DFT results

Formula  Space group  System  Theory  Volume [Å³ per atom]  observed
HfO2  P42/nmc  at 8 GPa  r2SCAN  11  HfO2 (P21/c) at ambient pressure: volume = 11.53 Å³/atom (diffraction)